1. Gd2Ir3Pt [R-3m]: DFT (r2SCAN) average volume per atom 18.2 Å³ per atom
2. RbAu [Pm-3m], compare: elements: DFT-PBEsol GGA-PBEsol atomic volume 32.56 Å³ per atom, E_f (PBEsol) -0.102 eV/atom; vs lab value: volume 34.41 Å³/atom (293 K, diffraction)
3. ordered PbTe0.5Se0.5 [Pm]: r2SCAN+rVV10 total magnetic moment per atom 0.00 Bohr magnetons per atom
4. Ni2NbScSi2 [Pmn21]: DFT (r2SCAN) K0 178 GPa
5. Re3S2Br5 [R3]: r2SCAN+rVV10 total magnetic moment per atom 0.00 Bohr magnetons per atom
6. SrGeN2 [I-42d]: DFT-PBE total magnetic moment per atom 0.00 Bohr magnetons per atom
7. CrVTeBr3 [Ima2]: r2SCAN+U+rVV10 average volume per atom 26.6 Å³ per atom
8. NiS3 [Im-3]: r2SCAN+rVV10 volumetric mass density 3.85 g/cc, signed distance to the hull of all other phases (positive above) 158 meV per atom, E_coh 3.72 eV/atom, density of states at the Fermi level 0.47 per eV per atom
9. TaO2F [P3121]: r2SCAN+rVV10 formation energy per atom -3.29 eV/atom
10. Ca2Hg3In3 [Im-3m]: DFT (r2SCAN) average volume per atom 25.2 Å³ per atom
11. MnNiO2 [R-3m]: r2SCAN+U shear modulus of elasticity 86 GPa, elastic modulus 224 GPa
12. NiIn2Te4 [I4/m]: DFT (r2SCAN) shear modulus of elasticity 17 GPa, elastic modulus 40 GPa
13. ReSnCl6 [R3]: DFT (r2SCAN) average volume per atom 28.8 Å³ per atom
14. BeMgTe2 [Pna21]: DFT (r2SCAN) volumetric mass density 4.31 g/cc, signed distance to the hull of all other phases (positive above) 37 meV per atom, E_coh 3.24 eV/atom
15. AlPO4 [Amm2]: DFT-PBE formation energy per atom -2.28 eV/atom; vs lab value: AlPO4 (phase not stated): formation enthalpy -2.9949 eV/atom (single crystal, 298 K)
16. BaB2O4 [P212121]: DFT (r2SCAN) calculated E_gap 5.68 eV; vs lab value: BaB2O4 (R3c): band gap 6.2 eV (direct)
17. Co3ZnC [Pm-3m]: DFT (r2SCAN) net magnetization 0.00 T, ferromagnetic stabilization energy relative to the lowest competing magnetic order -10.2 meV per magnetic atom
18. TiRbF5 [Imma]: r2SCAN+U volumetric mass density 3.29 g/cc, signed distance to the hull of all other phases (positive above) 7 meV per atom
19. CdTi [P4/mmm]: DFT (r2SCAN) volumetric mass density 7.13 g/cc, signed distance to the hull of all other phases (positive above) 19 meV per atom, E_coh 2.93 eV/atom, density of states at the Fermi level 0.58 per eV per atom
20. GaLi3 [Pmma]: DFT (r2SCAN) volumetric mass density 2.24 g/cc, signed distance to the hull of all other phases (positive above) 31 meV per atom, E_coh 2.10 eV/atom, density of states at the Fermi level 0.32 per eV per atom
21. AlTl2KF6 [Fm-3m]: an optimally tuned hybrid (PBE-based) optimally tuned short-range exact-exchange fraction 63.9 %, WF spread Ω for the orbital used to tune the hybrid 1.92 Å²
22. TlC4F [P1]: r2SCAN+rVV10 volumetric mass density 5.38 g/cc, signed distance to the hull of all other phases (positive above) 42 meV per atom, E_coh 6.27 eV/atom, density of states at the Fermi level 0.00 per eV per atom
23. Zn3V [Pm-3m]: DFT-PBE average volume per atom 14.0 Å³ per atom; vs lab value: volume 14.24 Å³/atom (diffraction)
24. FeTlSe2 [P3m1]: DFT (r2SCAN) energy gain ΔE of the lowest spin order identified, collinear or noncollinear, vs. the candidate's own order 27.0 meV per magnetic atom, energy lowering due to spin noncollinearity with the structure frozen 33.8 meV per magnetic atom, angle between moments on the nearest non-collinearly aligned neighbours 120 °, energy gain of noncollinear order over the lowest collinear state 27.0 meV per magnetic atom, energy lowering from the most stable planar or collinear to a non-coplanar spin structure 0.0 meV per magnetic atom, stabilisation of the most favourable collinear or non-collinear magnetic structure with respect to FM 294 meV per magnetic atom
25. CoNa2O3 [C2/m]: DFT (r2SCAN) total magnetic moment per atom 0.00 Bohr magnetons per atom
26. LiVMoO6 [Ama2]: DFT-PBE total magnetic moment per atom 0.00 Bohr magnetons per atom
27. TlB2F7 [Pa-3]: r2SCAN0 formation energy per atom -2.97 eV/atom
28. RbCsS [Pnma]: r2SCAN+rVV10 total magnetic moment per atom 0.00 Bohr magnetons per atom
29. La2Ni8B2H [Cmm2]: DFT (r2SCAN) volumetric mass density 8.13 g/cc, E_coh 4.98 eV/atom, density of states at the Fermi level 0.47 per eV per atom
30. OsMn [I41/amd]: DFT (r2SCAN) formation energy per atom -0.04 eV/atom
31. Bi3K3O8 [P-3]: r2SCAN+D3 total magnetic moment per atom 0.00 Bohr magnetons per atom
32. Na3MnCO3As [P21]: DFT (r2SCAN) highest magnetic moment on any atom 3.97 μB, net magnetization 0.00 T, ferromagnetic stabilization energy relative to the lowest competing magnetic order -460 meV per magnetic atom